Simulation summary

Cu2 P2 Pt1 in P1̄ / r2SCAN+rVV10 / enthalpy of formation -0.39 eV atom⁻¹
CsWN2 in Fd-3m / r²SCAN / enthalpy of formation -0.60 eV atom⁻¹
La1 Pd6 Si3 in P2₁/m / r²SCAN / enthalpy of formation -0.70 eV atom⁻¹
Co4 Hf1 Lu1 in F4̄3m / r²SCAN / enthalpy of formation -0.21 eV atom⁻¹
Ag16 F48 Mn1 Zn15 in I4/mmm / r²SCAN / enthalpy of formation -2.00 eV atom⁻¹
Cu1 Zn1 in Pmma, no spin / r²SCAN / enthalpy of formation -0.11 eV atom⁻¹; vs observed: Cu1 Zn1 (Pm-3m): formation enthalpy -23.9 kJ/mol
Ge1 Ir5 Mo4 in P2₁ / r²SCAN / enthalpy of formation -0.30 eV atom⁻¹
Cr6 Si5 in Ibam / r²SCAN / enthalpy of formation -0.20 eV atom⁻¹
Tl3In2O5(OH)5 in Pmn21 / r2SCAN+rVV10 / enthalpy of formation -1.21 eV atom⁻¹
Ni3 O5 V1 in P6₃/mmc / r2SCAN+U / enthalpy of formation -1.50 eV atom⁻¹
potassium monophosphide in P2₁2₁2₁ / r2SCAN+rVV10 / enthalpy of formation -0.56 eV atom⁻¹
C1 O5 Sb1 Ti1 in Cmce / r2SCAN+U+rVV10 / enthalpy of formation -2.02 eV atom⁻¹
Cu2 Os1 Te1 Ti8 in P2/c / HSE06+D3 / enthalpy of formation -0.34 eV atom⁻¹
Ti6S in Cmcm / r²SCAN / enthalpy of formation -0.46 eV atom⁻¹
GeNb2O5 in P-1 / r²SCAN / enthalpy of formation -2.48 eV atom⁻¹
CuBi3 in P21/c / r2SCAN+rVV10 / enthalpy of formation 0.03 eV atom⁻¹